Simulation summary

Formula; Space group; System; Theory; Volume per atom [Å³/atom]; lab value
L12 ScGa3; Pm-3m; -; DFT-PBEsol; 16.7; volume 17.17 Å³/atom (diffraction)
α-MgH2; P42/mnm, no. 136; -; DFT (r2SCAN); 10.0; volume 10.27 Å³/atom (diffraction)
GeSiC2; R3m; +2% biaxial strain in the (0001) plane; PET-OMAD-S+D3(BJ) (machine-learned potential); 11.7; -
L12 ScAl3; Pm-3m, no. 221; under an applied pressure of 2.5 GPa; DFT (LDA); 15.9; -
Cs2AgPCl6; Fm-3m, no. 225; -; DFT (r2SCAN); 27.3; -
PbTiS3; P4mm; -; DFT (r2SCAN); 24.5; -
YSeH; P-6m2; -; optB86b-vdW; 16.4; -
K; Im-3m, no. 229; -2% uniaxial deformation along [110]; DFT (r2SCAN); 77.0; unstrained K (Im-3m): volume 75.62 Å³/atom (diffraction)
zinc blende CdTe; F-43m, no. 216; (001)-plane biaxial strain: +1.5%; DFT-PBEsol; 34.2; unstrained CdTe (F-43m): volume 34.01 Å³/atom (diffraction)
wurtzite GaN; P63mc, no. 186; (0001)-plane biaxial strain: +0.75%; PET-OMAD-S (machine-learned potential); 11.5; unstrained GaN (P63mc): volume 11.52 Å³/atom (diffraction)
AlB2-type NbB2; P6/mmm, no. 191; -1% uniaxial deformation along [11-20]; DFT-PBEsol; 9.1; -
zinc-blende ZnSe; F-43m; -; SCAN; 22.4; volume 22.76 Å³/atom (diffraction)